PBEsol predicts that ordered Ba0.25Ca0.75O [Cmmm, #65] has an average volume per atom of 15.4 Å³/atom.
HSE06 gives Br6GaY [Fm-3m, #225] an average volume per atom of 37.4 Å³/atom.
PBEsol gives CdMg5Te6 [P3m1, #156] an average volume per atom of 33.5 Å³/atom.
r2SCAN gives Cs2Cu2ZrTe4 [P2] (C222 order with 50% unlike pairs) an average volume per atom of 34.6 Å³/atom.
MACE-MPA-0 (machine-learned potential) predicts that BaGeIrO6 [P312, #149] ((0001) plane strained biaxially by +2%) has an average volume per atom of 15.6 Å³/atom.
GAM gives In2La [Cmmm, #65] (remark: doubtful: it relaxed to a cell whose proportions differ from the given one's by over 8%) an average volume per atom of 29.1 Å³/atom.
PET-OMat-S (machine-learned potential) predicts that yttrium platinum borocarbide (YPt2B2C) [I4/mmm, #139] (uniaxially strained by -1% along [001]) has an average volume per atom of 12.9 Å³/atom.
PET-OMat-S (machine-learned potential) gives aluminum antimonide (AlSb) [Pa-3, #205] an average volume per atom of 27.5 Å³/atom. When AlSb (F-43m) is measured, the volume is 28.86 Å³/atom (diffraction).
EAM (force field) gives Ti2CoAl5 [P4/mmm] (at 4.5 GPa) an average volume per atom of 15.4 Å³/atom.
PBEsol predicts that Cs2H6MnNa [P-3m1, #164] ((0001) plane strained biaxially by +3%) has an average volume per atom of 19.7 Å³/atom.
r2SCAN gives Hf4RuRh [P4/mmm] (remark: doubtful) an average volume per atom of 18.4 Å³/atom.
PBE gives ordered BaFe2P1.5Sb0.5 [Amm2, #38] an average volume per atom of 19.4 Å³/atom.
r2SCAN gives Ge2SnSiO8 [Pmmm] an average volume per atom of 9.7 Å³/atom.
rVV10 gives As2In3P [Immm, #71] an average volume per atom of 23.7 Å³/atom.
LDA predicts that brannerite-type ZnV2O6 [C2/m] has an average volume per atom of 10.4 Å³/atom. As measured, ZnV2O6 (C2) has a volume of 11.07 Å³/atom (diffraction).
PET-OMat-S (machine-learned potential) gives Ca2CuRh3 [R-3m, #166] an average volume per atom of 17.7 Å³/atom.
LDA predicts that CoPd5 [R32, #155] (external pressure of 12 GPa) has an average volume per atom of 13.1 Å³/atom.
PET-MAD-S 1.6 (machine-learned potential) gives BaSb3 [P21/c, #14] ((001) plane strained biaxially by -2.4%) an average volume per atom of 36.2 Å³/atom.
MACE-MPA-0 (machine-learned potential) gives Al3InN3Sb [Cm, #8] an average volume per atom of 16.6 Å³/atom.
PET-MAD-S 1.6 (machine-learned potential) predicts that MoRu2Ti [P4/mmm, #123] ((100) plane strained biaxially by -1.6%) has an average volume per atom of 14.3 Å³/atom.
PBEsol predicts that ordered Sn0.5Si3.5Ge3C [R3m, #160] ((0001) plane strained biaxially by -1.6%) has an average volume per atom of 18.6 Å³/atom.
MS0 gives Br6NiSr [R-3, #148] an average volume per atom of 29.9 Å³/atom.
MEAM (force field) predicts that FeMnNi2 [P4/mmm, #123] has an average volume per atom of 11.6 Å³/atom.
HSE06 gives Pt2SnZr [P42/mmc, #131] an average volume per atom of 18.7 Å³/atom.
OFR2 predicts that AsIn6P3Sb2 [P3m1, #156] (uniaxially strained by +1% along [0001]) has an average volume per atom of 28.9 Å³/atom.
r2SCAN+SOC gives L10 AuCu ((100) plane strained biaxially by -4.5%) an average volume per atom of 14.3 Å³/atom. Experiment gives unstrained AuCu (P4/mmm) a volume of 14.39 Å³/atom (diffraction).
SevenNet-0 (machine-learned potential) predicts that CrSn2 [P6222] has an average volume per atom of 22.1 Å³/atom. Experimentally, CrSn2 (Fddd) has a volume of 19.68 Å³/atom (diffraction).
LDA gives BaNO2Ta [P4/mmm, #123] an average volume per atom of 13.3 Å³/atom.
r2SCAN gives NbPt2SSe4Te [Cm, #8] an average volume per atom of 23.0 Å³/atom.
r2SCAN+SOC predicts that BaMgZn2 [R3m, #160] has an average volume per atom of 27.5 Å³/atom.
PBEsol gives Ni3Ti [Pmmn, #59] an average volume per atom of 11.4 Å³/atom. Experimentally, Ni3Ti (P63/mmc) has a volume of 11.67 Å³/atom (diffraction).
PBEsol gives ordered Ba0.5Sr0.5AlF5 [Imm2, #44] (remark: doubtful: it relaxed to a cell whose proportions differ from the given one's by over 8%) an average volume per atom of 14.9 Å³/atom.